Calculated properties

According to r²SCAN, ScInGa₂O₆ in #146 (remark: doubtful) has a hole effective mass m_h* harmonically averaged over directions of 1.875 m₀.
According to r²SCAN, CaGa₂SnO₆ in #148 (at 3 GPa) (remark: doubtful) has a hole effective mass m_h* harmonically averaged over directions of 1.839 m₀.
According to revPBE, Ge₃Si₃N₈ in #6 (biaxial ε_∥ = +2.25%, (001) plane) (remark: doubtful) has a hole effective mass m_h* harmonically averaged over directions of 1.169 m₀.
According to GGA-PBEsol, Al₂CS in #156 (biaxial ε_∥ = -1.6%, (112̄0) plane) (remark: doubtful) has a hole effective mass m_h* harmonically averaged over directions of 0.532 m₀.
At the GGA-PBE level, HfZr₃O₈ in #115 ((001) plane strained biaxially by -4.5%, remaining dimensions unchanged) shows a hole effective mass m_h* harmonically averaged over directions of 1.078 m₀, an E_strained − E_unstrained of 91.48 meV/atom and a mean in-plane stress σ_∥ (positive = tensile) of -30.76 GPa.
According to LDA, WO2F2 in Pmc21 (-1% biaxial strain in the (100) plane) has a hole effective mass m_h* harmonically averaged over directions of 1.541 m₀, an E_strained − E_unstrained of 3.083 meV/atom and a mean in-plane stress σ_∥ (positive = tensile) of -2.805 GPa.
According to vdW-DF-cx, m-hafnium dioxide (biaxial ε_∥ = -1.5%, (001) plane) (remark: doubtful) has a hole effective mass m_h* harmonically averaged over directions of 2.886 m₀.
According to GGA-PBEsol, β-Ge3N4 in P63/m (remark: doubtful) has a hole effective mass m_h* harmonically averaged over directions of 6.223 m₀.
At the GGA-PBEsol level, CsLiSnN₂ in #115 (biaxial ε_∥ = -0.5%, (001) plane) (remark: doubtful) shows a hole effective mass m_h* harmonically averaged over directions of 1.534 m₀.
According to GGA-PBE, Rb₃CsCl₃I in #221 (uniaxially strained by +2% along [110], zero transverse strain) has a hole effective mass m_h* harmonically averaged over directions of 1.531 m₀, an E_strained − E_unstrained of 0.848 meV/atom and an axial stress under uniaxial loading (tensile positive) of 0.376 GPa.
According to GGA-PBEsol, NaSbS₃ in #161 has a hole effective mass m_h* harmonically averaged over directions of 2.791 m₀.
When ZnS (P63mc) is measured, the hole mass is 0.49 m_e (in the basal plane, top). According to WC, wurtzite ZnS in P63mc has a hole effective mass m_h* harmonically averaged over directions of 0.419 m₀.
At the LDA level, HfGe₂SiO₈ in #47 (+1% uniaxial deformation along [001]) shows a hole effective mass m_h* harmonically averaged over directions of 1.821 m₀.
At the PBEsol+D3 level, SiGe₃O₈ in #71 (biaxial ε_∥ = -3%, (001) plane) shows a hole effective mass m_h* harmonically averaged over directions of 1.261 m₀, an E_strained − E_unstrained of 39.20 meV/atom and a mean in-plane stress σ_∥ (positive = tensile) of -24.55 GPa.
According to r²SCAN, Mo₂Se₃Te in #156 has a hole effective mass m_h* harmonically averaged over directions of 1.069 m₀.
According to r²SCAN, PbTi2SnO6 in P4mm (-0.75% biaxial strain in the (110) plane) has a hole effective mass m_h* harmonically averaged over directions of 0.503 m₀, an E_strained − E_unstrained of 0.800 meV/atom and a mean in-plane stress σ_∥ (positive = tensile) of -1.029 GPa.
According to GLLB-SC, Ba₂NF in #164 (remark: doubtful) has a hole effective mass m_h* harmonically averaged over directions of 2.523 m₀.
At the GGA-PBE level, hafnium zirconate (HfZrO₄) in #11 (strained +3.38% in shear between [001] and [010]) (remark: doubtful) shows a hole effective mass m_h* harmonically averaged over directions of 1.587 m₀.
According to optB88-vdW+U, Be2Zn2SeSTe2 in P3m1 has a hole effective mass m_h* harmonically averaged over directions of 0.313 m₀.
According to LDA, tetragonal perovskite barium titanium oxide (remark: doubtful) has a hole effective mass m_h* harmonically averaged over directions of 1.099 m₀.
As measured, unstrained CdTe (zincblende, F-43m) has a hole mass of 0.66 m_e (77 K). According to GGA-PBEsol, wurtzite cadmium(II) telluride in #186 (-0.5% uniaxial deformation along [11̄00]) has a hole effective mass m_h* harmonically averaged over directions of 0.167 m₀, an E_strained − E_unstrained of 0.126 meV/atom and an axial stress under uniaxial loading (tensile positive) of -0.196 GPa.
At the r²SCAN level, HfSi₂GeO₈ in #2 (at 12 GPa) shows a hole effective mass m_h* harmonically averaged over directions of 1.527 m₀.
At the GGA-PBEsol level, Cu₃TeS₃Cl in #160 ((0001) plane strained biaxially by +3%, remaining dimensions unchanged) (remark: doubtful) shows a hole effective mass m_h* harmonically averaged over directions of 0.638 m₀.
At the r²SCAN level, Sn₃SiO₈ in #12 (biaxial ε_∥ = -1%, (001) plane) shows a hole effective mass m_h* harmonically averaged over directions of 1.542 m₀, an E_strained − E_unstrained of 2.422 meV/atom and a mean in-plane stress σ_∥ (positive = tensile) of -3.423 GPa.